DFT results

AM05 run on V₂GaSi in P6₃/mmc finished: volume = 15 Å³ per atom
PBEsol run on MnRu₃ in Pmmn, +1.2% biaxial strain in the (001) plane finished: volume = 13 Å³ per atom
SevenNet-l3i5 (machine-learned potential) run on Na₄GaCl₅ in C2/m, -2% biaxial strain in the (001) plane finished: volume = 24 Å³ per atom
PBEsol run on Sn₄SiCGe₄ in P1, at 1 GPa finished: volume = 23 Å³ per atom
PBEsol run on Bi₂Sn₃Sb₆ in R3m, at 2 GPa finished: volume = 29 Å³ per atom
r²SCANh run on Ca₂AlNbO₆ in Fm-3m finished: volume = 11 Å³ per atom
PET-MAD-S 1.6 (machine-learned potential) run on ZnSnP14 in Pnma, +3% uniaxial strain along [010] finished: volume = 22 Å³ per atom
PBEsol run on Pd3InSn2Sb6 in R-3 finished: volume = 24 Å³ per atom
PET-OMat-S (machine-learned potential) run on W2MnPd9 in P4/mmm finished: volume = 15 Å³ per atom
PBEsol run on ZrCuAl in Imma finished: volume = 16 Å³ per atom
PBEsol run on GeIrF6 in R-3 (remark: doubtful: this method may have relaxed the cell to another structure than the given one) finished: volume = 13 Å³ per atom
MEAM (force field) run on MoPd₇ in I4/mmm, -2.25% biaxial strain in the (100) plane finished: volume = 15 Å³ per atom
LDA run on Rh₂CoSn in I4/mmm finished: volume = 14 Å³ per atom
r2SCAN run on CaMnZnF₆ in P312 finished: volume = 13 Å³ per atom
PBEsol run on BaCa₃Mg₄P₄H₄ in I4mm finished: volume = 18 Å³ per atom
GFN1-xTB (tight binding) run on Pt₇Pb in Fm-3m, -1% biaxial strain in the (110) plane finished: volume = 18 Å³ per atom
rVV10 run on C₄H₁₂Si in Pnma, at 2 GPa finished: volume = 8 Å³ per atom
MACE-MPA-0 (machine-learned potential) run on BaAuNiF₆ in C2 finished: volume = 18 Å³ per atom
GFN1-xTB (tight binding) run on In₃Al₃P₅Sb in P3m1 finished: volume = 24 Å³ per atom
SevenNet-l3i5 (machine-learned potential) run on Cs₃RbS₂ in P-4m2 finished: volume = 45 Å³ per atom
r²SCAN+rVV10 run on SiSe in C2/m finished: volume = 26 Å³ per atom
r2SCAN run on β-bismuth ferrite in Pnma, at 4 GPa (remark: not the ground state) finished: volume = 12 Å³ per atom [experiment: BiFeO3 (R3c) at ambient pressure: volume = 12.46 Å³/atom (298 K, diffraction)]
PBEsol run on Cs₂RbTaS₂Se₂ in P2 finished: volume = 36 Å³ per atom
WC run on Ru₂B₃ in P6₃/mmc finished: volume = 9 Å³ per atom [experiment: volume = 9.36 Å³/atom (diffraction)]